Calculated properties

* Ca3SiO (Imma), In_Ca (10-fold site), 16.7% In-doped: DFT-PBE cell length a 6.774 Å, b lattice parameter 9.282 Å, unit-cell edge length c 6.774 Å, avg. dopant–NN distance (2 neighbors) 2.686 Å, relative variation of the volume per atom 0.753 %
* face-centered cubic Cd (001) surface, t_film = 13.5 Å: revPBE+D3(BJ) work function Φ 4.00 eV [experimental value: Cd (P63/mmc): work function 4.099 eV (298 K, photoelectric)]
* ScCuS2 (P3m1): DFT-PBE average volume per atom 18.4 Å^3/atom [experimental value: volume 18.40 Å³/atom (diffraction)]
* ZrTi4N5 (001) surface (Immm), t_film = 15.1 Å: DFT-PBEsol calculated bandgap energy 0.00 eV
* Nb2CN (P4/mmm): DFT-PBEsol average volume per atom 10.8 Å^3/atom
* L12 MgAg3 (Pm-3m), (111) surface, 4.7 Å film: DFT-r2SCAN (remark: doubtful) work function Φ 4.08 eV
* CaCd2As2 (11-20) surface (P-3m1), t_film = 6.7 Å: MS2 (remark: doubtful: it includes the strain energy of another functional's geometry) γ_surf 0.76 J/m^2
* NiS (P-3m1): DFT-PBE DOS near EF (about ±0.4 eV) 0.749 states/eV per atom
* L12 Pt3Cd, C_i^{0}, platinum-rich, 32 atoms/cell: LAK (remark: doubtful: it includes the strain energy of another functional's geometry) defect formation enthalpy ΔHf 1.38 eV
* Mo2S3Se (P-3m1), Sb_Se, substitution level 1/6: r2SCAN+D3(BJ) cell length a 3.200 Å, unit-cell edge length c 25.18 Å, avg. dopant–NN distance (3 neighbors) 2.785 Å, relative variation of the volume per atom 0.671 %
* Ba2SnTiO6 (Fm-3m), Bi_Ti, substitution level 1/4: DFT-PBEsol (remark: doubtful) M_tot per cell 0.923 Bohr magnetons, largest atomic spin magnetic moment 0.195 Bohr magnetons
* WTe2, sheet: HSEsol calculated bandgap energy 1.69 eV
* Au3CuSn4 (100) surface (C2/m), t_film = 5.4 Å: DFT (LDA) (remark: doubtful) DOS near EF (about ±0.2 eV) 0.464 states/eV per atom
* Hf3ZrO8 (P-4m2): DFT-r2SCAN calculated largest gap near EF 4.956 eV, calculated occupied-unoccupied gap 4.956 eV
* Ge2Sb4SeTe7 (P1), Se_Ge^{0} (site 2 of 2), supercell size: 28 atoms: HSE06@PBE calculated largest gap near EF 0.386 eV, calculated occupied-unoccupied gap 0.386 eV
* MoSSe (P-3m1), sheet, 3 layers: PBE0@PBE (remark: doubtful) ionisation energy 5.19 eV